Q: What does DFT (LDA) give for PtTe (R-3m)?
A: The heat of formation is -0.3 eV/atom.

Q: What does revPBE give for A15 SnV3?
A: The heat of formation is -0.1 eV/atom.
In the lab, it shows a formation enthalpy of -66.9 kJ/mol (cubic, 298 K).

Task: estimate the r²SCANh result for thorium oxytelluride (P4/nmm) (remark: it relaxed far from the starting structure).
Answer: heat of formation -3.0 eV/atom

Q: What does r²SCAN+rVV10 give for Gd(NO3)(OH)2 (P21)?
A: The heat of formation is -1.7 eV/atom.

Task: estimate the vdW-DF3-opt2 result for TlSe-type thallium indium ditelluride.
Answer: heat of formation -0.3 eV/atom

Task: estimate the r²SCANh result for antimonselite (antimony selenide).
Answer: heat of formation -0.3 eV/atom
Experimentally, it has a formation enthalpy of -128 kJ/mol (at 298.15 K, by direct synthesis calorimetry).

Task: estimate the PBE0 result for orthorhombic lithium thiogallate.
Answer: heat of formation -1.2 eV/atom

Q: What does PBE+D3 give for InTe (Fm-3m)?
A: The heat of formation is -0.3 eV/atom.
Measurements on InTe (I4/mcm) find a formation enthalpy of -17.2 kcal/mol (298 K).

Q: What does B3LYP give for yttrium dialuminide (Fd-3m)?
A: The heat of formation is -0.6 eV/atom.
When YAl2 (Fd-3m) is measured, the formation enthalpy is -160.4 kJ/mol, or -0.5542 eV/atom (Calvet calorimetry).

Q: What does r²SCAN+D4 give for zirconium triselenide (P21/m)?
A: The heat of formation is -1.2 eV/atom.

Q: What does r²SCANh give for tetragonal thallium monosulfide (I4/mcm)?
A: The heat of formation is -0.3 eV/atom.
As measured, it has a formation enthalpy of -52.72 kJ/mol (298 K).

Task: estimate the revPBE+D3 result for Cs2CrO4 (Pnma).
Answer: heat of formation -2.0 eV/atom
Experiment gives it a formation enthalpy of -2.116 eV/atom (orthorhombic).

Task: estimate the r²SCANh result for hemimorphite (Zn4Si2O7(OH)2·H2O).
Answer: heat of formation -1.9 eV/atom
In the lab, Zn4Si2O7(OH)2·H2O (Imm2) shows a formation enthalpy of -3865 kJ/mol for Zn4Si2H4O10, or -2.003 eV/atom (298.15 K, melt solution calorimetry).

Task: estimate the r²SCAN+D4 result for TmAu2 (I4/mmm).
Answer: heat of formation -1.0 eV/atom

Task: estimate the SCAN result for potassium chromate (Pnma).
Answer: heat of formation -2.2 eV/atom
When K2CrO4 (Pnma) is measured, the formation enthalpy is -1403.7 kJ/mol (298 K).

Task: estimate the DFT-r2SCAN result for AuLaSb2 (P4/nmm).
Answer: heat of formation -0.9 eV/atom